First-principles data

ReLaCaO6 [Aea2] | r²SCAN | computed direct gap Eg^dir 1.73 eV
BiPt2Te3 [P3m1] | a Pourbaix diagram | proportion of atoms other than O and H forming aqueous or gaseous species at 0.8 V and pH 1 67 % | Pilling–Bedworth ratio for the O-containing solids formed at pH 1 and 0.8 V 0.0 | thermodynamic driving force for aqueous decomposition at pH 1 and a potential of 0.8 V 0.65 eV atom⁻¹
HBO2 [Cc] | r²SCAN | computed band gap 7.53 eV
NaMgF3 [R3c] | PBE0 | formation energy from the elements -3.37 eV atom⁻¹; vs measured: NaMgF3 (Pnma): formation enthalpy = -1702 kJ/mol (powder, 298 K, precipitation calorimetry)